Task: estimate the GGA-PBEsol result for Ge8S3Se2Te3 (C2/m) (at 4.5 GPa).
Answer: calculated band gap 0.00 eV

Q: What does GGA-PBEsol give for KLaTi2O6 (Amm2)?
A: The calculated band gap is 1.84 eV.

Task: estimate the GGA-PBEsol result for Ag5PS4Cl2 (Amm2) (+2% uniaxial strain along [001]).
Answer: calculated band gap 1.33 eV
Experiment gives unstrained Ag5PS4Cl2 (Amm2) an optical gap of 2.71 eV (at room temperature, by diffuse reflectance).

Q: What does LAK give for Ir2NiSi6 (I4/mmm)?
A: The calculated band gap is 0.00 eV.